First-principles data

DFT (PBEsol) predicts that HfW (space group Pm-3m, cubic) (+2.4% (110) biaxial strain) has a volume of 18.2 Å³ per atom.

DFT (PBE) predicts that MgNiFe4O8 (space group R3m) (at 6 GPa) has a change in volume of -3.527 %.

HSE06@PBE predicts that Mg2HfSnO6 (space group P4/mmm, tetragonal) has a calculated smallest direct gap of 2.699 eV.

GW (G0W0@PBE) gives ordered GeS0.5Se0.5 (space group P21/m, monoclinic) (-2.4% uniaxial strain parallel to [100]) a calculated band gap of 1.05 eV. Measurements on unstrained GeS0.5Se0.5 (alloy, Pnma) find a band gap of 1.38 eV (polarised absorption and photoreflectance).

PET-OMAD-S (machine-learned potential) predicts that ordered AlP0.5As0.5 (space group Pmn21, orthorhombic) (+1.6% biaxial strain parallel to (001), zero out-of-plane strain) has an energy relative to the unstrained cell of 6.112 meV/atom and a mean in-plane stress, positive in tension of 2.746 GPa.

DFT (PBEsol) gives Pb2HfTiO6 (space group P4/mmm) (remark: doubtful) a mean electron mass of 0.72 electron masses.

r2SCAN+rVV10 gives Pb2BiTaO6 (space group Amm2, orthorhombic) an energy of formation of -1.86 eV per atom.

PET-OMat-S (machine-learned potential) predicts that L10 AgAu has a volume of 17.8 Å³ per atom.

DFT (PBEsol) predicts that copper chromium disulfide (space group R3m, rhombohedral) (+3% (0001) biaxial strain) has a lowest optical phonon at the zone centre (negative if imaginary) of 74.25 cm⁻¹.

PBEsol+D3(BJ) gives MgBeSe2 (space group P63mc, hexagonal) (remark: doubtful) a shear modulus (Hill average) of 21.41 GPa, a Young's modulus (Hill average) of 58.14 GPa, an elastic constant C11 of 102.6 GPa, an elastic constant C12 of 50.36 GPa, an elastic constant C13 of 43.18 GPa and an elastic constant C33 of 138.3 GPa.

PBE+D3 gives Li7Au2N3 (space group R-3m, rhombohedral) (remark: doubtful: the gap is so narrow that the bands may be inverted) a mean electron mass of 0.16 electron masses.

DFT (PBEsol) gives WTiS4 (space group Imma, orthorhombic) a volume of 17.6 Å³ per atom.

PW91 gives CoCuNi (space group P3m1, trigonal) (in the unit cell of CoPdNi) a density of states within about 0.2 eV of the Fermi level of 1.217 states/eV per atom, a mean Fermi velocity of 2.690 10⁵ m/s, a spin polarisation near the Fermi level of -71.12 % and a largest spin moment on one atom of 1.767 μB.

DFT-LDA predicts that NaSn3 (space group Pm-3m, cubic) (-2.4% uniaxial strain parallel to [001]) has a volume of 24.8 Å³ per atom.

r2SCAN meta-GGA predicts that Tl2CsScF6 (space group I4/m, tetragonal) (pressure: 4 GPa) has a lattice constant a of 6.225 Å, a lattice constant c of 9.530 Å, a density of 6.301 g/cm³, a mean distance to the nearest neighbour of 2.224 Å, a shortest distance from F to its first shell of neighbours of 1.997 Å and a longest distance from F to its first shell of neighbours of 2.018 Å.

WC gives CaCu5-type LaNi5 (space group P6/mmm) (at 16 GPa) (remark: doubtful: the smearing may have much effect on the result) a net moment of 0.00 μB per atom.